DFT results

formula; symmetry; system; experimental value; theory; remark; result
KEuSiS4; P2_1; -; band gap = 1.72 eV; r2SCAN+D3; -; calculated energy band gap 0.00 eV
type-II clathrate Na3Si17; -; -; Debye temperature = 575 K (type-II clathrate, calorimetric, heat capacity); MS2; -; "speed of sound for longitudinal waves 8.30 km s⁻¹; transverse sound velocity vt 4.81 km s⁻¹; TD 588 K"
hexagonal tantalum diboride; -; -; -; RPBE; -; "elastic modulus C33 424 GPa; elastic modulus C44 198 GPa; elastic modulus C66 218 GPa"
trinickel silicide (Ni3Si); Pm-3m; -; -; vdW-DF2; -; net spin moment 0.00 Bohr magnetons per atom
rock-salt samarium monosulfide; -; 4f electrons in the valence; shear modulus = 36.5 GPa (NaCl type, polycrystal), Young's modulus = 83 GPa (piezoelectric ultrasonic composite oscillator), Poisson's ratio = 0.208 (NaCl type, polycrystal), C11 = 120 GPa (cubic), C12 = 11 GPa (cubic); r2SCAN0; -; "isotropic modulus of rigidity 36.6 GPa; orientation-averaged Young's modulus 89.1 GPa; ν (polycrystalline) 0.218; elastic modulus C11 128 GPa; elastic modulus C12 14.9 GPa; elastic modulus C13 14.9 GPa"
calciotantite (CaTa4O11); -; -; -; r2SCAN, corrected for spin-orbit coupling; -; formation energy from the elements -3.21 eV/atom
antifluorite Rb2O; Fm-3m; -; volume = 25.52 Å³/atom (diffraction); r2SCAN+rVV10; -; average volume per atom 25.0 Å^3/atom
titanium nitride (TiN); -; -; -; rVV10; -; TO phonon frequency at Γ 496 cm-1
1T-nickel ditelluride; -; -; volume = 22.94 Å³/atom (diffraction); B3LYP; -; average volume per atom 26.1 Å^3/atom
Fe2Ge3; P-4c2; -; -; vdW-DF2; -; average volume per atom 15.6 Å^3/atom
Mn7SiO12; I4_1/acd; -; formation enthalpy = -4260 kJ/mol (braunite, 298.15 K); revPBE+D3; D3 may have made this false; formation energy from the elements -1.90 eV/atom
Ba3Sr2Ti5O15; C2/m; -; -; RPBE; -; "cell length a 17.056 Å; b lattice parameter 5.690 Å; c-axis length 6.970 Å; interaxial angle β 105.80 deg"
Ni2MnIn; Fm-3m; -; volume = 14.01 Å³/atom (diffraction); PET-OMATPES (a learned potential that was trained on r2SCAN), at its own relaxed structure and not DFT's; -; average volume per atom 13.7 Å^3/atom
orthoferrite SmFeO3; -; -; optical gap = 2.06 eV; r2SCAN0; 4f levels left out; calculated smallest direct gap 5.10 eV
half-Heusler titanium cobalt antimonide; -; -; -; r²SCAN; -; net spin moment 0.00 Bohr magnetons per atom
barium manganese arsenide (BaMn2As2); I4/mmm; -; band gap = 0.86 eV (single crystal, infrared transmission); SCAN; -; calculated energy band gap 0.49 eV
double perovskite barium nickel tungstate; -; -; band gap = 3.2 eV (powder, UV-visible diffuse reflectance); B3LYP; -; calculated energy band gap 4.86 eV
fluorite cadmium fluoride; -; -; bulk modulus = 105.4 GPa (adiabatic); PBE+D3; -; bulk modulus B0 99 GPa
PtHg2; P4/mmm; -; a = 4.675, c = 2.918 Å (PtHg2 type, tetragonal); MS2; -; "cell length a 4.716 Å; c-axis length 2.922 Å"
Pb5(PO4)3Cl; P63/m; -; a = 9.97, c = 7.33 Å (pyromorphite); PBE; -; "cell length a 10.215 Å; c-axis length 7.382 Å"
ulexite (NaCaB5O6(OH)6·5H2O); -; -; -; BEEF-vdW, Reuss's bound, as under hydrostatic pressure; -; bulk modulus B0 25 GPa
pyrite FeS2; Pa-3; -; volume = 13.24 Å³/atom (diffraction); HSE06+D3; -; average volume per atom 12.8 Å^3/atom
tarapacaite (potassium chromate); -; -; -; HSEsol; without LO-TO splitting; highest optical phonon frequency at Γ 1013 cm-1
hexagonal perovskite Ba5Ta4O15; -; -; -; HSE06; -; formation energy from the elements -3.12 eV/atom